DFT results

| Formula | Space group | Case | Method | Remark | Result | measured |
|---|---|---|---|---|---|---|
| Y2NiIn | #123 | - | MACE-MPA-0 (machine-learned potential) | - | mean atomic volume 23.1 Å³/atom | - |
| K2MnCl4Br2 | #139 | ε_biax = +2.4% in the (001) plane, all other strains zero | DFT (PBEsol) | - | largest atomic spin magnetic moment 2.832 Bohr magnetons; energy relative to the unstrained structure 2.882 meV atom⁻¹; mean in-plane normal stress in the tension-positive convention 0.694 GPa | - |
| Ti2RuSi2 | Immm | +0.8% biaxial strain in the (001) plane | DFT (r2SCAN) | without LO-TO splitting | highest Γ-point phonon frequency 488 cm⁻¹ | - |
| Ti6O | #162 | uniaxial strain ε = +1.2% along [0001] | DFT-LDA | - | mean atomic volume 14.4 Å³/atom | unstrained Ti6O (P-31m): volume 15.43 Å³/atom (diffraction) |